First-principles data

InAl (Cmmm) by DFT (LDA) => mean atomic volume 20.6 Å^3/atom
SiC (P3m1) by DFT-PBEsol => mean atomic volume 10.4 Å^3/atom [measured: SiC (51-layer polytype, R3m): volume = 10.34 Å³/atom (diffraction)]
V2AlGaO6 (R3) by PET-OMat-S (machine-learned potential) => mean atomic volume 10.1 Å^3/atom
Li3Pd (I4/mmm) by DFT-PBE => calculated Eg 0.00 eV